First-principles data

| Formula | Symmetry | Case | Theory | Remark | Volume [Å³/atom] | experimental value |
|---|---|---|---|---|---|---|
| C6H4F4Br2P2 | P-1 | - | rVV10 | - | 15.2 | - |
| rock-salt cadmium telluride | - | +1.5% biaxial strain in the (110) plane | HSE06 hybrid DFT | - | 28.5 | unstrained CdTe (F-43m): volume = 34.01 Å³/atom (diffraction) |
| trigonal Zn3Mg3S2Se4 | P3m1, trigonal | at 1 GPa | r2SCAN meta-GGA | - | 22.9 | - |
| monoclinic Cu2SiS3 | Cc | at 5 GPa | r2SCAN0 | - | 16.7 | - |
| cubic AuAsF6 | Fm-3m, cubic | - | vdW-DF3-opt1 | - | 18.1 | - |
| monoclinic MoMgSe4 | P2/c, monoclinic | - | r2SCAN meta-GGA | - | 23.6 | - |
| orthorhombic MoP2 (molybdenum diphosphide) | Cmc21, orthorhombic | at 6 GPa | r2SCAN meta-GGA | - | 14.3 | - |
| TaNiB | Cmcm | at 2 GPa | BEEF-vdW | - | 11.2 | - |
| TaNbInC | P-3m1 | - | r2SCAN meta-GGA | - | 15.7 | - |
| tetragonal CO2 (carbon dioxide) | P42/mnm, tetragonal | - | rVV10 | doubtful: two programs disagree under rVV10 | 14.0 | CO2 (Pa-3): volume = 14.82 Å³/atom (150 K, diffraction) |
| tetragonal SnNiRhLaSb | P4/nmm, tetragonal | -1% biaxial strain in the (100) plane | PET-OMat-S (machine-learned potential) | - | 20.7 | - |
| fct PtCo | - | +4.5% biaxial strain in the (001) plane | OFR2 | - | 13.5 | unstrained PtCo (P4/mmm): volume = 13.34 Å³/atom (diffraction) |
| hexagonal InZnTi | P63/mmc, hexagonal | - | MACE-MPA-0 (machine-learned potential) | - | 17.6 | - |
| tetragonal Pb4SbAsBr2 | I-4m2, tetragonal | +1.5% biaxial strain in the (001) plane | WC | - | 32.4 | - |
| orthorhombic Au5Cr3 | Cmmm, orthorhombic | - | HSE06 hybrid DFT | not the ground state | 17.4 | - |
| orthorhombic C4H3F2N | Pbca, orthorhombic | at 3 GPa | r2SCAN+D3(BJ) | - | 8.7 | C4H3F2N (Pbca) at ambient pressure: volume = 10.40 Å³/atom (120 K, diffraction) |
| monoclinic Cu2Ni2CoRh | Cm, monoclinic | - | MACE-MPA-0 (machine-learned potential) | - | 12.0 | - |
| Hf2MoGa2 | P4/mbm | - | PET-OMAD-S (machine-learned potential) | - | 17.3 | - |
| hexagonal WV2CrN4 | P-6m2, hexagonal | -3% uniaxial strain along [0001] | r2SCAN meta-GGA | - | 8.7 | - |
| tetragonal In2La2O4I3Br | I4mm, tetragonal | - | rev-vdW-DF2 | - | 23.8 | - |
| 4H-germanium | - | +2% uniaxial strain along [0001] | GFN1-xTB (tight binding) | - | 24.6 | unstrained Ge (Fd-3m): volume = 22.64 Å³/atom (298 K, diffraction) |
| La6GeTe3S2 | C2/m | - | HSE06 hybrid DFT | - | 30.3 | - |
| RuFe2Al3 | P4/mmm | - | DFT (PBEsol) | - | 12.1 | - |
| orthorhombic Cd6Pb2Se4Te3S | Fmm2, orthorhombic | - | PET-OMat-S (machine-learned potential) | - | 34.2 | - |